Simulation summary

As measured, Si (Cmcm) has a band gap of 1.3 eV (open-framework Si24, quasidirect). We ran GW (G0W0@PBE) on open-framework Si (Si24) and found that its calculated E_gap is 1.0 eV.

When HgCu2 (space group P-3m1) is calculated with PBEsol (remark: doubtful), the average band velocity magnitude at E_F is 10.10 10⁵ m/s.

Experiment gives SnTe (cubic, Fm-3m) a bulk modulus of 44.7 GPa (single crystal, 150 K, from single-crystal elastic constants). When SnTe (space group P6₃/mmc) (starting prototype: NiAs) is calculated with PET-OMAD-S (machine-learned potential), the bulk modulus K is 38 GPa.

As measured, FeBiO3 (perovskite) has a saturation moment per atom of 0.01 μB (in a saturating field, 5 K, weak ferromagnetism of canted antiferromagnet, epitaxial film, SQUID magnetometry). When FeBiO₃ (space group R3c) is calculated with revPBE (remark: not the ground state), the magnetic moment per atom is 0.7 Bohr magnetons per atom.

We ran PBEsol on ordered Hf₀.₂₅Zr₀.₂₅Ti₀.₅Si (space group Pm) and found that its average volume per atom is 16 Å3/atom.

When ZrWS2 (space group Pmm2) (-3% uniaxial strain along [010]) is calculated with PBE, the cell length a is 3.331 Å, the cell length b is 3.276 Å, the c is 5.813 Å, the theoretical density is 8.877 g/cm^3, the average nearest-neighbor distance ⟨d_NN⟩ is 2.514 Å and the shortest S–X distance (X in the first shell) is 2.480 Å.

We ran MACE-MPA-0 (machine-learned potential) on SnHgZn₂ (space group Cm) and found that its formation energy per atom is 0.1 eV/atom.

In the lab, Ta2O5 (Pmmm) shows a volume of 12.73 Å³/atom (diffraction). We ran CHGNet 0.3.0 (machine-learned potential) on Ta₂O₅ (space group Pmmn) and found that its average volume per atom is 14 Å3/atom.

When VTl₃Se₄ (space group I4̄3m) (-3% isotropic strain within the (001) plane) is calculated with LDA, the average volume per atom is 26 Å3/atom.

When PtTiSi (space group F4̄3m) is calculated with r2SCAN, the average volume per atom is 17 Å3/atom.

In the lab, GaP (F-43m) shows a smallest direct gap of 2.78 eV (E0 end point of the alloy series). When GaP (space group R-3m) is calculated with GW (G0W0@PBE), the calculated minimum vertical band gap is 1.868 eV.

When Sn₂Ag₃Pd₃ (space group Pmm2) is calculated with PET-OMat-S (machine-learned potential), the isotropic shear modulus μ (Hill approximation) is 26.25 GPa and the Young's modulus E in the Hill approximation is 72.82 GPa.

We ran PBE on trilayer nickelate Ni₃La₄O₈ (+2% isotropic strain within the (001) plane) and found that its largest local spin magnetic moment μ_spin is 0.594 μ_B, its strain energy is 10.89 meV atom⁻¹ and its mean in-plane stress σ_∥ (positive = tensile) is 6.176 GPa.

We ran SevenNet-l3i5 (machine-learned potential) on CoFeGe₂ (space group P2₁) and found that its formation energy per atom is -0.2 eV/atom.

We ran PET-OMat-S (machine-learned potential) on B2 FeCo (space group Pm3̄m) and found that its ΔE (vs. Imma phase) is -20.58 meV atom⁻¹.

We ran PET-OMat-S (machine-learned potential) on ordered Cd₀.₇₅Zn₀.₂₅S (space group P3m1) (using the Cd₃ZnSe₄ cell parameters) (remark: without LO-TO splitting) and found that its highest phonon wavenumber at q = 0 (without LO–TO splitting) is 256 cm-1.